{"formula": "orthorhombic silver metasilicate", "sg": "No. 19", "case": "(001) face", "xc": "DFT (PBEsol)", "surface energy σ [J m-2]": 0.68}
{"formula": "orthorhombic ScMgGdO₄", "sg": "No. 62", "case": "temperature: 300", "xc": "Boltzmann equation in r2SCAN", "remark": "without scattering by spins", "mean κ_lat at T = 300 K obtained by solving the phonon Boltzmann equation with r2SCAN force constants [W m⁻¹ K⁻¹]": 4.91, "r2SCAN phonon thermal conductivity κph in the direction of poorest heat conduction at 300 K [W m⁻¹ K⁻¹]": 3.50, "ratio of maximum to minimum directional lattice thermal conductivity at 300 K from the Boltzmann transport equation with the r2SCAN functional": 2.15}
{"formula": "Sr2NiMoO6", "sg": "I4/m", "xc": "r2SCAN+U with the gap of HSE06, with independent particles", "film k at 248 nm": 1.60, "n_film(248 nm)": 2.75}
{"formula": "tetragonal AlInCdTe₄", "sg": "No. 82", "xc": "perturbation theory (r2SCAN)", "ε_inf specified in the AMSET settings": 7.9}
{"formula": "tetragonal V₅GeSi₂", "sg": "No. 140", "xc": "r2SCAN meta-GGA", "formation energy [eV per atom]": -0.53}
{"formula": "tetragonal Rh₆FeMg₅", "sg": "No. 123", "xc": "r2SCAN meta-GGA", "formation energy [eV per atom]": -0.45}
{"formula": "tetragonal Ta₃TiC₄", "sg": "No. 139", "xc": "r2SCAN meta-GGA", "net spin moment [μB/atom]": 0.00}
{"formula": "tetragonal BeAg₂GeSe₄", "sg": "No. 82", "xc": "strained cells' levels (r2SCAN, without spin-orbit coupling)", "deformation potential constant E1 for electrons [eV]": 5.2}
{"formula": "trigonal CdSb₂O₆", "sg": "No. 162", "xc": "Boltzmann equation in r2SCAN", "relative coherence contribution to the lattice thermal conductivity at 300 K (BTE, r2SCAN) [%]": 2.10, "ratio of maximum to minimum directional lattice thermal conductivity at 300 K from the Boltzmann transport equation with the r2SCAN functional": 2.02, "κ_lat along the lowest-conductivity axis (T = 300 K, BTE, r²SCAN) [W m⁻¹ K⁻¹]": 5.78, "mean relative phonon linewidth at 300 K (BTE, r2SCAN) [%]": 1.05, "average lattice thermal conductivity at 300 K (r2SCAN) [W m⁻¹ K⁻¹]": 9.71}
{"formula": "tetragonal HfCa₂O₄", "sg": "No. 138", "case": "(111) face", "xc": "r2SCAN meta-GGA", "surface energy σ [J m-2]": 1.15}
{"formula": "MgAg6Cd", "sg": "Pmm2", "xc": "r2SCAN meta-GGA", "bulk modulus B [GPa]": 92}
{"formula": "FeP4", "sg": "C2221", "xc": "HSE06 with spin-orbit coupling", "HSE06 Rashba fraction of the VBM spin texture [%]": 0.00}
{"formula": "tetragonal CoTmC", "sg": "No. 131", "xc": "r2SCAN+rVV10", "shear modulus G [GPa]": 72, "tensile modulus [GPa]": 186}
{"formula": "orthorhombic SnCdAsP", "sg": "No. 24", "xc": "HSE06 hybrid DFT", "calculated minimum direct energy gap [eV]": 0.69, "calculated SOC-corrected band gap [eV]": 0.63}
{"formula": "tetragonal AlIn₂P₃", "sg": "No. 119", "xc": "Boltzmann equation in the hybrid HSE06", "relative weight of the Wigner coherence term in κ_lat at 300 K (BTE with the HSE06 hybrid functional) [%]": 0.25, "κ_lat anisotropy (most conductive over least conductive direction) at T = 300 K in HSE06": 1.42, "phonon thermal conductivity κph at 300 K in the direction of poorest heat conduction, calculated with HSE06 [W m⁻¹ K⁻¹]": 28.6, "HSE06 average phonon linewidth-to-frequency ratio at 300 K [%]": 0.5, "average lattice thermal conductivity at 300 K from the Boltzmann transport equation (HSE06) [W m⁻¹ K⁻¹]": 36.52}
{"formula": "monoclinic HgCu₂GeTe₂S₂", "sg": "No. 5", "xc": "HSE06 hybrid DFT", "calculated minimum direct energy gap [eV]": 0.64}
{"formula": "monoclinic In₂Cu₂La", "sg": "No. 12", "xc": "DFT (PBEsol)", "formation energy [eV per atom]": -0.32}
{"formula": "monoclinic VCa₂O₃", "sg": "No. 12", "case": "temperature: 300", "xc": "Boltzmann equation in r2SCAN+U", "mean fractional linewidth ⟨Γ/ω⟩ at T = 300 K from the r2SCAN+U phonon Boltzmann equation [%]": 0.98}
{"formula": "orthorhombic Rh₃Te₂", "sg": "No. 63", "case": "(130) face", "xc": "r2SCAN meta-GGA", "workfunction [eV]": 4.67}
{"formula": "trigonal AlSiTe₃", "sg": "No. 162", "xc": "HSE06+D3", "calculated minimum direct energy gap [eV]": 1.69, "calculated density [g/cm3]": 5.39, "energy above the lowest-energy combination of other phases [meV atom⁻¹]": -62}
{"formula": "tetragonal CoPrBN", "sg": "No. 129", "xc": "r2SCAN meta-GGA", "formation energy [eV per atom]": -0.94}
{"formula": "rhombohedral Lu₂CI₂", "sg": "No. 166", "xc": "HSE06+D3", "calculated minimum direct energy gap [eV]": 1.68, "calculated density [g/cm3]": 8.45}
{"formula": "LuTiO3", "sg": "Pnma", "xc": "r2SCAN+U", "cell volume per atom [Å3/atom]": 11.3}
{"formula": "Ruddlesden-Popper Sr2TiO4", "sg": "I4/mmm", "case": "temperature: 300", "xc": "HSE06 hybrid DFT", "lattice part of the thermal conductivity parallel to c at 300 K (Boltzmann transport theory, HSE06 hybrid DFT) [W m⁻¹ K⁻¹]": 4.67, "experimental value": "Sr2TiO4 (I4/mmm): thermal conductivity = 2.9 W/(m K) (film, 200 nm, along c, 295 K, time-domain thermoreflectance)"}
{"formula": "orthorhombic Mg₂SeS", "sg": "No. 33", "xc": "HSE06 hybrid DFT", "calculated minimum direct energy gap [eV]": 4.00, "calculated SOC-corrected band gap [eV]": 3.94, "calculated density [g/cm3]": 2.71, "energy above the lowest-energy combination of other phases [meV atom⁻¹]": 10}
{"formula": "AgGa5Te8", "sg": "P-42m", "case": "temperature: 600, bands: hse06, carriers: electrons, doping: 19", "xc": "AMSET without the carriers' screening of phonons (r2SCAN's bands fitted to HSE06's, with spin-orbit coupling)", "relative contribution of polar optical phonons to electron scattering in the pure crystal at 600 K [%]": 92, "electron POP scattering rate at 600 K (undoped crystal) [per ps]": 39.9, "electrical conductivity σ calculated with AMSET for 10¹⁹ cm⁻³ electron doping at 600 K [S/cm]": 160, "AMSET-predicted Seebeck coefficient α at 600 K for 10¹⁹ cm⁻³ electron doping [μV/K]": -284}
{"formula": "tetragonal In₄Se", "sg": "No. 87", "xc": "HSE06+D3", "calculated band gap [eV]": 0.00}
{"formula": "tetragonal ZnCd₃S₄", "sg": "No. 121", "xc": "r2SCAN meta-GGA", "net spin moment [μB/atom]": 0.00}
{"formula": "Pd2Te", "sg": "Pnma", "case": "(001) surface", "xc": "r2SCAN+rVV10", "workfunction [eV]": 4.73}
{"formula": "ScZrOs2", "sg": "Fm-3m", "xc": "r2SCAN meta-GGA", "net spin moment [μB/atom]": 0.00}
{"formula": "monoclinic Hf₄GeSi₃", "sg": "No. 11", "xc": "r2SCAN meta-GGA", "formation energy [eV per atom]": -0.81}
{"formula": "hexagonal Cu₃Th", "sg": "No. 194", "xc": "r2SCAN meta-GGA", "cell volume per atom [Å3/atom]": 17.9}